- cubic RbPbBr3 [Pm-3m, no. 221]: SevenNet-0 (machine-learned potential) (remark: without LO-TO splitting) ω_max(Γ) 85 cm^-1
- Sc2Ni2SnSe [R3m, no. 160]: PET-OMat-S (machine-learned potential) (remark: without LO-TO splitting) ω_max(Γ) 249 cm^-1
- PbGeBi2 [R3m, no. 160]: PET-MAD-S 1.6 (machine-learned potential) (remark: doubtful: it relaxed to a cell whose proportions differ from the given one's by over 8%; without LO-TO splitting) ω_max(Γ) 146 cm^-1
- cubic BAs: DFT (PBEsol) (remark: without LO-TO splitting) ω_max(Γ) 690 cm^-1; vs lab value: highest zone-centre phonon 698 cm⁻¹ (zinc blende, single crystal, 294 K, Raman spectroscopy)
- HfZrO4 [Cmmm, no. 65], strained +2.25% in shear between [100] and [010]: DFT (PBE) (remark: without LO-TO splitting) ω_max(Γ) 763 cm^-1
- hcp Cd, (0001) in-plane biaxial strain of -4.5%: DFT (r2SCAN) (remark: without LO-TO splitting) ω_max(Γ) 77 cm^-1
- sulvanite Cu3NbS4 [P-43m]: DFT (r2SCAN) (remark: without LO-TO splitting) ω_max(Γ) 433 cm^-1; vs lab value: highest zone-centre phonon 440 cm⁻¹ (infrared reflectivity)
- SnGe2Si2 [R3m, no. 160]: PET-OMat-S (machine-learned potential) (remark: without LO-TO splitting) ω_max(Γ) 373 cm^-1